First-principles data

compound	space group	system	functional	remark	result	expt.
LiScIrH6	F-43m	spin-orbit: if heavy	Eliashberg theory (on r²SCAN's linear response, with PBEsol's spin-orbit correction)	-	clean-limit coherence length (r2SCAN, with any SOC correction) 44 nm; relative spread of the superconducting gap over the Fermi surface (r2SCAN, with any SOC correction) 22 %; λ⟨ω²⟩ (r2SCAN, with any SOC correction) 3647 meV²	-
Po2Te	C2	-	optB86b-vdW	-	magnetization M 0.00 μB/atom	-
Ba4Bi3SiO12	R-3	-	DFT (r2SCAN)	-	modulus of rigidity 63 GPa; E 163 GPa	-
BaYHfN3	C2/c	-	HSEsol, of the electrons alone, at long wavelengths	-	optical anisotropy Δn 0.114; index of refraction (n) 2.534	-
MgBe2Cl6	I-42d	-	hybrid DFT (HSE06)	-	magnetization M 0.00 μB/atom	-
β-SeO2	Pmc21	(100) surface	r²SCAN+rVV10	-	E_surf 0.43 J/m2	-
ordered W0.25Mo0.75Re	Pmm2	-	DFT (r2SCAN)	-	volume 15.3 Å³/atom	-
TaC	P63/mmc	-	r²SCAN+rVV10, from the optical spectrum	-	Drude plasma energy ħω_p 4.43 eV	TaC (Fm-3m): plasma energy 7.9 eV (fit to optical phase data)
Cs7Li4TlTa4O16	Pm	-	r²SCANh	-	ΔEf -2.45 eV atom⁻¹	-
Bi2FeGaO6	Pc	-	r²SCAN+U	-	computed band gap Eg 2.65 eV	-
LiGaTi2O6	Cm	-	DFT (PBEsol)	-	crystal density 4.16 g cm⁻³; energy above the convex hull of competing phases 49 meV atom⁻¹	-
LiCu2Zn2Al7	P4/mmm	-	DFT (r2SCAN)	-	ΔEf -0.08 eV atom⁻¹	-
AgHg2InS4	I-42m	-	DFT (r2SCAN)	-	magnetization M 0.00 μB/atom	-
YBi2Se4	R-3m	-	r²SCAN+D4	-	volume 29.4 Å³/atom	-
Sn8Si4TeSe5S10	P1	-	DFT (r2SCAN)	-	bulk modulus B0 18 GPa	-
Sc2Mg4N	P-3m1	spin-orbit: if heavy	DFT (r2SCAN)	-	lowest principal value of ρe-ph at 300 K from r2SCAN with any correction for spin-orbit interaction 10.76 μΩ·cm; resistivity anisotropy ρ_max/ρ_min (r2SCAN, with any spin-orbit correction) 5.63; electrical resistivity due to phonon scattering at 77 K in the Ziman approximation, using r2SCAN with any correction for spin-orbit interaction 1.40 μΩ·cm; phonon-limited TCR at 300 K (r2SCAN, including any SOC correction) 0.407 % per K; Drude momentum relaxation time of electrons at 300 K in r2SCAN, with any spin-orbit coupling correction included 16.9 fs; plasma frequency (r2SCAN, with any SOC correction) 4.42 eV	-
PF3	Pnma	(010) surface	r²SCAN+rVV10	-	E_surf 0.07 J/m2	-
Sr4HgSi	P21/m	-	DFT (r2SCAN)	-	bulk modulus B0 26 GPa	-
Na6CaLaTe2	P4/nmm	-	DFT (r2SCAN)	-	optical transmission window width above the lowest-energy plasmon 0.44 eV; hyperbolic window width ΔE 0.00 eV; CIELAB chroma 41; L* colour parameter 86; redness (a*) -13; b* component in CIE L*a*b* color space 39	-
Ti5V2O13	P-1	temperature: 300	r²SCAN+U	without scattering by spins	r2SCAN+U Boltzmann-transport lattice thermal conductivity κl along the highest-κ direction at 300 K 6.00 W m⁻¹ K⁻¹; r2SCAN+U BTE mean phonon thermal conductivity at 300 K neglecting phonon-isotope scattering 5.27 W m⁻¹ K⁻¹; κph,a (300 K, r2SCAN+U BTE) 5.65 W m⁻¹ K⁻¹; lattice contribution to the thermal conductivity along b at 300 K (Peierls–Boltzmann equation, r2SCAN with a Hubbard U correction) 5.34 W m⁻¹ K⁻¹; κL along c at 300 K (r2SCAN+U, phonon BTE) 4.65 W m⁻¹ K⁻¹	-
ZnAlON	Pmc21	(110) surface	DFT (r2SCAN)	-	E_surf 1.79 J/m2	-
KCaLa(O2)F4	Cm	-	DFT (PBEsol)	-	crystal density 3.75 g cm⁻³; energy above the convex hull of competing phases 119 meV atom⁻¹	-
FrPaO3	Pm-3m	-	r²SCAN, harmonic	-	minimum optical phonon frequency at q = 0 (r2SCAN, imaginary given as negative) 99 cm-1; largest vibrational wavenumber at the Brillouin-zone centre (r2SCAN, LO shift omitted) 287 cm-1; lowest r2SCAN phonon frequency at zone-boundary points q = G/2 (negative if imaginary) -97 cm-1; max. imag. phonon freq. (r2SCAN, listed as negative, 0 if none) -97 cm-1; highest lattice vibrational frequency from the r2SCAN meta-GGA 724 cm-1; r²SCAN-calculated wavenumber of the octahedral tilting phonon (negative when imaginary) 205 cm-1	-
LiBe2AlS4	P21/c	-	evGW0 from r²SCAN	-	minimum direct band gap (evGW0) 5.89 eV	-
BaSe2	C2/c	-	r²SCAN+rVV10	-	modulus of rigidity 13 GPa; E 35 GPa	-
RbTe2O6	R-3m	-	DFT (r2SCAN)	-	crystal density 5.21 g cm⁻³; cohesive energy Ec 3.75 eV atom⁻¹	-
YI3	R-3c	-	hybrid DFT (HSE06)	-	computed band gap Eg 3.47 eV	-
Ti3Cu5ZnIn	R3m	-	DFT (r2SCAN)	-	crystal density 7.55 g cm⁻³; energy above the convex hull of competing phases 52 meV atom⁻¹; cohesive energy Ec 3.88 eV atom⁻¹; DOS at the Fermi level 0.41 per eV per atom	-
ordered Sn0.5Ge0.5Te	Cm	temperature: 900, bands: hse06, carriers: holes, doping: 19	r²SCAN's bands fitted to HSE06's (with spin-orbit coupling)	-	band gap used in the calculation (HSE06 with spin-orbit coupling) 0.58 eV	-
AgHg2AlTe4	I-42m	-	r²SCAN+rVV10	-	ΔEf -0.28 eV atom⁻¹	-
WRuP	Pnma	(112) surface	DFT (r2SCAN)	-	work function 4.45 eV	-
TlBiHf2(BO3)4	P-1	-	DFT (r2SCAN)	-	crystal density 6.85 g cm⁻³; energy above the convex hull of competing phases 48 meV atom⁻¹; cohesive energy Ec 6.44 eV atom⁻¹	-